Computed values

| Compound | Symmetry | Case | Theory | Remark | Computed smallest direct gap [eV] | experiment |
|---|---|---|---|---|---|---|
| pyrophyllite dehydroxylate (Al2Si4O11) | - | under biaxial strain of +0.75% in the (001) plane | PBEsol+D3(BJ) | - | 4.304 | - |
| thortveitite-type In2Ge2O7 | C2/m | - | HSE06 | - | 3.869 | band gap 4.43 eV |
| rhombohedral BiAlO3 | R3c | under biaxial strain of +1.6% in the (11-20) plane | PBEsol | - | 2.918 | - |
| SrMg2H6 | P4/mmm | under 12 GPa | HSE06 | - | 3.657 | - |
| Cu2Ga2STe3 | C2 | +2% (001) biaxial strain, out-of-plane dimension fixed | DSH+SOC | - | 1.433 | - |
| GeO2 | Ibam | - | r2SCAN | - | 4.115 | GeO2 (rutile, P42/mnm): band gap 4.68 eV (10 K, optical absorption) |
| NaLiSrSiO4 | I-4 | under biaxial strain of -1% in the (001) plane | PBEsol | - | 5.034 | - |
| Zn5S3SeTe | R3m | - | HSE06 | - | 1.185 | - |
| In6NP4As | R3 | +1% biaxial strain in the (0001) plane | r²SCAN+rVV10 | doubtful: the gap is so narrow that the bands may be crossed or inverted | 0.065 | - |
| Zn2Ga2O5 | R3m | under biaxial strain of -3% in the (10-10) plane | DD-r²SCANH+SOC | - | 4.182 | - |
| MgGa2SnN4 | Pmm2 | - | HSE06 | - | 1.709 | - |
| Na2Li2SnO4 | C2/m | - | RS-DDH+SOC | - | 5.310 | - |
| YGaSe3 | P3m1 | using the YInSe3 cell parameters | PBE0 | - | 1.427 | - |
| ZnHfN2 | P3m1 | under 20 GPa | HSE06 | - | 4.216 | - |
| Li2Cu2SeTe | P-6m2 | - | HSE06 | - | 0.886 | - |
| Tl2BaSn2Te4 | C2/m | - | HSE06 | - | 1.161 | - |
| InAl4P4As | R3m | +2% axial strain in the [1-100] direction | HSE06 | - | 2.640 | - |
| NaLiRaSnSe4 | I-4 | - | DD-PBE0 | - | 3.294 | - |
| K2CdSiS3Te | Cm | - | rev-vdW-DF2 | - | 1.445 | - |
| AgAlSiS4 | I-4 | - | M06-HF | - | 9.202 | - |
| YSc6AlN8 | Cmmm | - | evGW0@r²SCAN | - | 1.092 | - |
| In2Ga2PAs3 | Pmm2 | - | DD-RSH-CAM | - | 0.844 | - |
| AlGa3Se4F4 | P3m1 | on the lattice of AlGa3S4F4 | DD-RSH-CAM | - | 4.803 | - |
| full-Heusler TiFe2Ge | - | - | DSH | - | 2.626 | - |